[r2SCAN meta-GGA] tetragonal Cu₂BeGeTe₄ (space group I4̄2m): V/N = 26 A^3/atom
[r2SCAN meta-GGA] Hf3SiC (space group Cmcm): V/N = 16 A^3/atom
[HSE06 hybrid DFT] orthorhombic cadmium orthogermanate (space group Imma): V/N = 13 A^3/atom [measured: Cd2GeO4 (Pnma): volume 13.54 Å³/atom (diffraction)]
[r2SCAN meta-GGA] BaBiSb (space group P21/m): V/N = 37 A^3/atom
[r2SCAN meta-GGA] orthorhombic PrCuZn (space group Pnma): V/N = 20 A^3/atom
[r²SCAN+U+rVV10] tetragonal TiSn₂O₆ (space group P4₂/mnm): V/N = 11 A^3/atom
[r2SCAN meta-GGA] LaMgGaO4 (space group Pnma): V/N = 14 A^3/atom
[r2SCAN meta-GGA] triclinic Ca₁₆Zr₉Ta₇O₄₁N₇ (space group P1): V/N = 13 A^3/atom
[r²SCAN+D4] tetragonal Ta₃Te₂ (space group I4/mmm): V/N = 23 A^3/atom
[HSE06 hybrid DFT] chalcopyrite-type zinc silicon diphosphide: V/N = 19 A^3/atom
[r2SCAN meta-GGA] tetragonal CdBeSe₂ (space group I4̄2d): V/N = 22 A^3/atom
[r²SCAN+rVV10] monoclinic potassium hexachloroniobate(V) (space group C2/c): V/N = 26 A^3/atom